First-principles data

[PBEsol] Ca₂HfSnO₆ (Pmm2, orthorhombic): computed bandgap energy = 3.22 eV
[revPBE+D3(BJ)] AgCu2In (Pm): computed bandgap energy = 0.00 eV
[r²SCAN] SrMnS₃ (P6₃mc, hexagonal): largest atomic spin magnetic moment = 3.075 μ_B
[PBEsol] copper cobalt tin selenide (Fmm2, orthorhombic), uniaxial strain ε = -1.5% along [001]: computed bandgap energy = 0.00 eV
[LDA] NbAl2 (I4/mmm), at 9 GPa: average DOS within approximately ±0.2 eV of the Fermi level = 0.677 states/eV per atom, average Fermi velocity = 4.667 10⁵ m/s
[rSCAN] ordered LiTa₀.₅Nb₀.₅O₃ (R3, rhombohedral): computed bandgap energy = 4.52 eV
[LDA] PbFCl-type zirconium oxysulfide, (001) biaxial strain, ε = -1%: atomic volume = 13.0 Å3/atom [expt.: unstrained ZrOS (P213): volume 15.40 Å³/atom (diffraction)]
[PBE+D3(BJ)] ZrSe2 (P21/c): minimum Zr–neighbor distance d_min = 2.650 Å
[PBEsol+SOC] TiSeTe, sheet, on the lattice of HfSeTe: computed bandgap energy = 0.00 eV
[GW (G0W0 from PBE)] AgTaO3 (Pm-3m): computed minimum vertical band gap = 3.663 eV
[r²SCAN] SrFeNiO₄ (Cm, monoclinic): largest atomic spin magnetic moment = 3.870 μ_B
[PBEsol] ordered Cd₀.₅Zn₀.₅S (P6₃mc, hexagonal) (remark: without LO-TO splitting): highest-frequency Γ mode without LO–TO splitting = 338 cm-1
[optB88-vdW] CrFeP₂ (P-3m1, trigonal) (remark: doubtful: it includes the strain energy of another functional's geometry): formation energy = -0.43 eV per atom
[PET-OMat-S (machine-learned potential)] CrFeGe (P-62m, hexagonal) (remark: doubtful: it relaxed to a cell whose proportions differ from the given one's by over 8%): lowest optical phonon frequency at Γ (imaginary shown as negative) = 107.0 cm-1
[r²SCAN+rVV10] Zr₈C₃N₅ (C2/m, monoclinic), C2/m-ordered, unlike-pair fraction 54%: atomic volume = 12.4 Å3/atom
[r²SCAN] HfSnS₂Se₂, 2D slab, uniaxial strain εyy = +2%, y in-plane and ⊥ shortest lattice vector (remark: doubtful): electron affinity χ = 6.24 eV
[MACE-MPA-0 (machine-learned potential)] ordered InAs₀.₇₅P₀.₂₅ (P-43m, cubic): atomic volume = 28.9 Å3/atom
[GFN1-xTB (tight binding)] ordered In₀.₅Ga₀.₅N (P3m1, trigonal), uniaxial strain ε = -2.4% along [1-100]: atomic volume = 14.8 Å3/atom
[SevenNet-0 (machine-learned potential)] C15 CaAl2 (Fd-3m): atomic volume = 21.5 Å3/atom [expt.: volume 21.49 Å³/atom (diffraction)]
[PET-MAD-S 1.6 (machine-learned potential)] ScBAlN₃ (P3m1, trigonal): lowest optical phonon frequency at Γ (imaginary shown as negative) = -556.0 cm-1
[SevenNet-l3i5 (machine-learned potential)] MnP-type nickel monosilicide, (001) biaxial strain, ε = +2.4%: atomic volume = 12.3 Å3/atom [expt.: unstrained NiSi (Pnma): volume 12.15 Å³/atom (diffraction)]
[r²SCAN] NbMn2Al (Fm-3m): total magnetic moment per atom = 0.92 μ_B/atom
[PBE] LaYCo₁₀ (Pmmm, orthorhombic): formation energy = -0.06 eV per atom
[LDA] cubic lead titanate: formation energy = -2.62 eV per atom [expt.: PbTiO3 (macedonite, P4mm): formation enthalpy -1198.7 kJ/mol (298.15 K)]
[rev-vdW-DF2] ordered WSe₀.₅Te₁.₅ (P3m1, trigonal): formation energy = -0.16 eV per atom
[LDA] CaMn₂SbBi (P3m1, trigonal), uniaxial strain ε = +1.6% along [11-20]: total magnetic moment per atom = 0.00 μ_B/atom
[HSEsol] HfSiC2 (P3m1): computed bandgap energy = 1.20 eV
[HSEsol] Hf₂ZrS₆, 2D slab, in-plane strain: +1.5%, biaxial: ionization potential = 7.05 eV
[PW91] SrPbF4 (P4/mmm): atomic volume = 17.2 Å3/atom
[TPSS] MgWO4 (I41/amd) (remark: doubtful: it includes the strain energy of another functional's geometry): formation energy = -2.27 eV per atom [expt.: MgWO4 (P2/c): formation enthalpy -1517 kJ/mol (298 K, Kubaschewski's thermochemical tables)]
[HSE06@PBE] PbGe3SeSTe2 (Pm): computed bandgap energy = 0.75 eV
[vdW-DF-C09] NbWN2Cl2 (Cm), +2.4% biaxial strain in the (100) plane: atomic volume = 15.5 Å3/atom